1. TiTe (Pnma): HSE06 volume per atom 21.1 Å^3/atom; vs measured: TiTe (P63/mmc): volume = 20.34 Å³/atom (diffraction)